{"compound": "CsCl-type CaPd", "space_group": "#221", "method": "PET-MAD-S 1.6 (machine-learned potential)", "bulk modulus [GPa]": 63}
{"compound": "zinc-blende GaP", "space_group": "F-43m", "system": "-1.5% biaxial strain in the (001) plane", "method": "PBEsol", "bulk modulus [GPa]": 91, "lab value": "unstrained GaP (cubic, F-43m): bulk modulus = 89 GPa"}
{"compound": "B2 TiRu", "method": "SevenNet-0 (machine-learned potential)", "bulk modulus [GPa]": 212}
{"compound": "strontium nitride bromide (Sr2NBr)", "space_group": "#166", "method": "PET-OMAD-S (machine-learned potential)", "bulk modulus [GPa]": 48}
{"compound": "hexagonal molybdenum phosphide", "method": "PBEsol", "bulk modulus [GPa]": 238, "lab value": "bulk modulus = 213 GPa (WC-type hexagonal, powder, 300 K, high-pressure synchrotron XRD)"}
{"compound": "InW3", "space_group": "#225", "method": "PBEsol", "bulk modulus [GPa]": 251}
{"compound": "fluorite-type AuIn2", "system": "at p = 4 GPa", "method": "PBE", "bulk modulus [GPa]": 77}
{"compound": "aluminum antimonide (AlSb)", "system": "under uniaxial strain of -1.5% in the [110] direction", "method": "PBEsol", "bulk modulus [GPa]": 56, "lab value": "unstrained AlSb (F-43m): bulk modulus = 58.2 GPa"}
{"compound": "Ga2AlP2N", "space_group": "I-4m2", "method": "PET-OMat-S (machine-learned potential)", "bulk modulus [GPa]": 95}
{"compound": "Cu", "space_group": "Fm-3m", "system": "at 3 GPa", "method": "PET-OMAD-S (machine-learned potential)", "bulk modulus [GPa]": 166, "lab value": "Cu (Fm-3m) at ambient pressure: bulk modulus = 139 GPa (extrapolated to 0 K)"}
{"compound": "YHg", "space_group": "#221", "method": "PBEsol", "bulk modulus [GPa]": 74}
{"compound": "C15 ZrW2", "method": "PET-OMAD-S (machine-learned potential)", "bulk modulus [GPa]": 209}
{"compound": "BaAlSiH", "space_group": "#156", "method": "PBEsol", "bulk modulus [GPa]": 53}
{"compound": "WTiN", "space_group": "#31", "method": "PET-OMat-S (machine-learned potential)", "bulk modulus [GPa]": 259}
{"compound": "Ca3AsCl3", "space_group": "Pm-3m", "system": "on the lattice of Ca3PCl3", "method": "PBEsol", "bulk modulus [GPa]": 47}
{"compound": "Be5Co", "space_group": "#216", "method": "LDA", "bulk modulus [GPa]": 164}
{"compound": "W7Ta", "space_group": "#115", "method": "r²SCAN", "bulk modulus [GPa]": 301}
{"compound": "zinc-blende GaSb", "space_group": "F-43m", "system": "at 1 GPa", "method": "PBEsol", "bulk modulus [GPa]": 56, "lab value": "GaSb (4-coordinated, F-43m) at ambient pressure: bulk modulus = 56.1 GPa"}
{"compound": "Mo2RuCu", "space_group": "#99", "method": "PBEsol", "bulk modulus [GPa]": 264}
{"compound": "tetragonal cesium superoxide", "method": "PBE+D3", "bulk modulus [GPa]": 16}
{"compound": "rock salt indium phosphide", "method": "PBE", "bulk modulus [GPa]": 75, "lab value": "bulk modulus = 130 GPa (NaCl, high-pressure phase, extrapolated to zero pressure, ADXD)"}
{"compound": "KI", "space_group": "Fm-3m", "method": "PBEsol", "bulk modulus [GPa]": 12, "lab value": "bulk modulus = 11.9 GPa (single crystal, 298 K, from single-crystal elastic constants)"}
{"compound": "zinc blende beryllium sulfide", "system": "at p = 9 GPa", "method": "PBEsol", "bulk modulus [GPa]": 130, "lab value": "BeS (F-43m) at ambient pressure: bulk modulus = 105 GPa"}
{"compound": "GaScIn2N4", "space_group": "#166", "method": "PBEsol", "bulk modulus [GPa]": 196}